Computed values

GeS, Cu substituting for Ge in a sheet, 1 in 16
functional: r²SCAN
lattice constant a: 3.470 Å
height between the outermost atoms: 1.671 Å
mean distance from the doped site to its 3 nearest neighbours: 2.185 Å
change in area per atom: 0.767 %

Ni5GaBi (P4/mmm), Ge substituting for Bi, 1 in 4
functional: r²SCAN
lattice constant a: 3.596 Å
lattice constant c: 7.088 Å
mean distance from the doped site to its 8 nearest neighbours: 2.502 Å
change in volume per atom: -2.510 %

NbO (Pm-3m), Fe substituting for Nb, 1 in 12
functional: r²SCAN
lattice constant a: 4.201 Å
mean distance from the doped site to its 4 nearest neighbours: 2.105 Å
change in volume per atom: -1.159 %

InSc2YN4 (C2/m)
functional: r²SCAN
lattice constant a: 10.37 Å
lattice constant b: 4.656 Å
lattice constant c: 9.320 Å

ordered Sn0.0625Si0.4375Ge0.5 (P-4m2), Al_Si (site 3 of 4), 1-in-14 replacement
functional: r²SCAN
lattice constant a: 3.964 Å
lattice constant c: 22.69 Å
mean distance from the doped site to its 4 nearest neighbours: 2.455 Å
change in volume per atom: 0.666 %

AlPd3 (Pm-3m)
functional: r²SCAN
lattice constant a: 3.874 Å
density: 9.888 g/cm³
mean distance to the nearest neighbour: 2.739 Å
mean distance from Al to its 12 nearest neighbours: 2.739 Å

Mo3WP6As2 (Cm), Ge_P (site 2 of 6), 1-in-18 replacement
functional: r²SCAN
lattice constant a: 11.38 Å
lattice constant b: 3.197 Å
lattice constant c: 10.16 Å
mean distance from the doped site to its 5 nearest neighbours: 2.515 Å
change in volume per atom: 0.615 %

CdCsCl2Br (P4/mmm), Se_Cl, 1-in-12 replacement
functional: GGA-PBEsol
lattice constant a: 5.217 Å
lattice constant c: 5.528 Å
mean distance from the doped site to its 2 nearest neighbours: 2.628 Å
change in volume per atom: 1.200 %

PdSe6Cl2 (P21/c)
functional: r2SCAN+rVV10
lattice constant a: 4.292 Å
lattice constant b: 8.492 Å
lattice constant c: 12.96 Å

Cr2GaC MAX phase (P63/mmc), Ge substituting for C, 1 in 8
functional: r²SCAN
lattice constant a: 2.985 Å
lattice constant c: 12.57 Å

ordered Mg0.25Cd0.75Po (I-42m)
functional: r²SCAN
lattice constant a: 6.767 Å
lattice constant c: 13.29 Å

In2Pd4ZrHf (P-6m2)
functional: r²SCAN
lattice constant a: 4.485 Å
lattice constant c: 8.474 Å

AgSbTe2 (P-3m1)
functional: r²SCAN
lattice constant a: 4.294 Å
lattice constant c: 21.24 Å

stannite Cu2ZnGeSe4 (I-42m), Ga substituting for Zn, 1 in 4
functional: r²SCAN
lattice constant a: 5.619 Å
lattice constant c: 11.15 Å
mean distance from the doped site to its 4 nearest neighbours: 2.447 Å
change in volume per atom: 1.097 %

Cu2AgCo (R3m)
functional: r²SCAN
lattice constant a: 2.634 Å
lattice constant c: 25.92 Å
density: 9.400 g/cm³
mean distance to the nearest neighbour: 2.549 Å
shortest distance between two atoms: 2.514 Å

Fe3LaB4O12 (R32), S_O (site 3 of 3), dopant: S, 8.33%
functional: HSE
remark: not the ground state
lattice constant a: 9.641 Å
lattice constant c: 7.954 Å
mean distance from the doped site to its nearest neighbour: 1.782 Å
change in volume per atom: 5.800 %

KCuTe (P63/mmc), Pb substituting for Cu, 1 in 8
functional: r²SCAN
lattice constant a: 4.534 Å
lattice constant c: 10.25 Å
mean distance from the doped site to its 3 nearest neighbours: 2.992 Å
change in volume per atom: 6.115 %

PtSbSe (P3m1), As substituting for Sb, 1 in 9
functional: r²SCAN
lattice constant a: 3.901 Å
lattice constant c: 4.984 Å
mean distance from the doped site to its 3 nearest neighbours: 2.471 Å
change in volume per atom: -0.763 %

MoHfO4 (I41/amd), Cr_Mo, 1-in-4 replacement
functional: r²SCAN
lattice constant a: 4.970 Å
lattice constant c: 9.941 Å
mean distance from the doped site to its 8 nearest neighbours: 2.111 Å
change in volume per atom: -1.492 %

A15 Cr3Si, Sb_Si, 1-in-8 replacement
functional: r²SCAN
lattice constant a: 4.509 Å
mean distance from the doped site to its 12 nearest neighbours: 2.612 Å
change in volume per atom: 2.490 %

MgZn3S2Te2 (Pm), As substituting for Te (next to 2 Mg and 2 Zn), 25% As
functional: r²SCAN
lattice constant a: 6.653 Å
lattice constant b: 3.915 Å
lattice constant c: 7.322 Å
mean distance from the doped site to its 4 nearest neighbours: 2.481 Å
change in volume per atom: -3.608 %

PbTa3S6 (P63/mcm)
functional: r²SCAN
lattice constant a: 5.806 Å
lattice constant c: 14.95 Å
measured: c = 14.84 Å (single crystal, single-crystal XRD of)

AlLiK2P2 (Ibam)
functional: GGA-PBEsol
lattice constant a: 6.092 Å
lattice constant b: 14.66 Å
lattice constant c: 6.057 Å
density: 2.137 g/cm³
mean distance to the nearest neighbour: 2.734 Å
mean distance from Al to its 4 nearest neighbours: 2.421 Å

cubic TiS2 (Fd-3m), Ca substituting for Ti, 1 in 16
functional: r²SCAN
lattice constant a: 9.908 Å
mean distance from the doped site to its 6 nearest neighbours: 2.739 Å
change in volume per atom: 2.963 %